[GGA-PBEsol] Ca3Ag3BiP2 (P-6): bulk modulus K = 67 GPa
[GGA-PBEsol] cubic BaS3Ti (Pm-3m): bulk modulus K = 82 GPa; vs lab value: BaS3Ti (P63/mmc): bulk modulus = 55.4 GPa (powder, synchrotron XRD in a diamond anvil cell)
[PET-MAD-S 1.6+D3(BJ) (machine-learned potential)] Hg2Zn2S3Se (R3m): bulk modulus K = 63 GPa
[GGA-PBEsol] cubic Br6TiZn (Fm-3m): bulk modulus K = 37 GPa
[r²SCAN] ScNbO4 (Cmmm): bulk modulus K = 202 GPa
[PET-MAD-S 1.6 (machine-learned potential)] rhombohedral Be5Cd3Te8 (R3m): bulk modulus K = 46 GPa
[r²SCAN] tetragonal Ba2OPo (P4/nmm): bulk modulus K = 36 GPa
[MACE-MPA-0+D3(BJ) (machine-learned potential)] monoclinic AgInSe3Zn (Cm): bulk modulus K = 53 GPa
[MACE-MPA-0 (machine-learned potential)] tetragonal Al2Ba3Se6 (I4/mmm): bulk modulus K = 41 GPa
[PET-MAD-S 1.6 (machine-learned potential)] rhombohedral Cd4Mg3Se7 (R3m): bulk modulus K = 48 GPa
[GGA-PBEsol] NiPtSi4 (P21212): bulk modulus K = 157 GPa
[GGA-PBEsol] tetragonal ordered BaMg0.75Cd0.25 (P4/mmm): bulk modulus K = 19 GPa
[HSE06] La4TaAs2Te (P2/m) (remark: doubtful: the run may have ended in a false, metastable or unconverged electronic or spin state): bulk modulus K = 58 GPa
[r²SCAN] rhombohedral F6RbRu (R-3m): bulk modulus K = 22 GPa
[PET-MAD-S 1.6 (machine-learned potential)] orthorhombic AsGa6P5 (C222): bulk modulus K = 75 GPa
[r²SCAN] orthorhombic AgAl2Cu2Ni3 (Pmmm), in the Pt3AgCu2Al2 lattice: bulk modulus K = 75 GPa
[PET-OMat-S (machine-learned potential)] Ag2ScTlS4 (I-4): bulk modulus K = 51 GPa
[BEEF-vdW] BiAlCl6 (R-3): bulk modulus K = 27 GPa
[MACE-MPA-0+D3(BJ) (machine-learned potential)] Ba2Y2Si2O (I4/mmm): bulk modulus K = 58 GPa
[GGA-PBEsol] orthorhombic BCZr2 (Cmcm): bulk modulus K = 205 GPa
[PET-OMat-S (machine-learned potential)] hexagonal Co12Mo2NbW (P-6m2): bulk modulus K = 230 GPa
[GGA-PBEsol] hexagonal LaSiZn (P-6m2): bulk modulus K = 81 GPa
[PET-MAD-S 1.6 (machine-learned potential)] BaSrMgH6 (P3m1): bulk modulus K = 45 GPa
[PET-OMat-S (machine-learned potential)] tetragonal AlRu6Si (P4/mmm): bulk modulus K = 231 GPa
[PET-OMat-S (machine-learned potential)] cubic InLi2Ni (F-43m), in the Li2PtIn lattice: bulk modulus K = 37 GPa
[GGA-PBEsol] tetragonal Al4Co2Mn (I4mm) (remark: not the ground state; doubtful): bulk modulus K = 143 GPa
[r²SCAN] cubic Ag7Pb (Fm-3m): bulk modulus K = 87 GPa
[SevenNet-0 (machine-learned potential)] Sc2PSbO8 (Cmmm): bulk modulus K = 180 GPa
[r²SCAN] trigonal Ba3Cu2Mg2Sb4 (P-3m1): bulk modulus K = 44 GPa
[PET-OMat-S (machine-learned potential)] orthorhombic Ba2CdSrTe4 (Imma), Imma atomic arrangement with 62% mixed pairs: bulk modulus K = 30 GPa
[GGA-PBEsol] CsCl-type NiTi, at 16 GPa: bulk modulus K = 239 GPa; vs lab value: NiTi (B2, Pm-3m) at ambient pressure: bulk modulus = 140 GPa
[PET-MAD-S 1.6 (machine-learned potential)] orthorhombic Cu2GeHgTe4 (Aem2): bulk modulus K = 47 GPa